First-principles data

PbKI₃F₂ (I4mm, #107) by r²SCAN -> formation energy -1.6 eV per atom
ordered LiCd₀.₅Zn₀.₅Sb (I4̄2d, #122) by r2SCAN+rVV10 -> magnetic moment 0.0 μB per atom
Mg(OH)₂·H₂O (Cc, #9) by r2SCAN+D3 -> formation energy -1.6 eV per atom
RbSnCl3 (P213) by HSE06 -> calculated least direct gap 4.46 eV
V2O3F4 (Cc) by r2SCAN+U -> formation energy -2.6 eV per atom
GdBO3 (P212121) by GGA-PBE -> magnetic moment 0.0 μB per atom; vs experiment: GdBO3 (C2/c): saturation moment per atom 1.32 μB (powder, 2 K, magnetisation saturated in 9 T)
BiCoO(AsO4) (P-1) by r2SCAN+U -> largest atomic moment 2.61 μB, magnetisation 0.00 T, lead of parallel spins over the best other order -2 meV per magnetic atom
delafossite-type CuNdO₂ by HSE06 (remark: 4f levels left out) -> calculated least direct gap 3.89 eV; vs experiment: optical gap 3.14 eV (powder)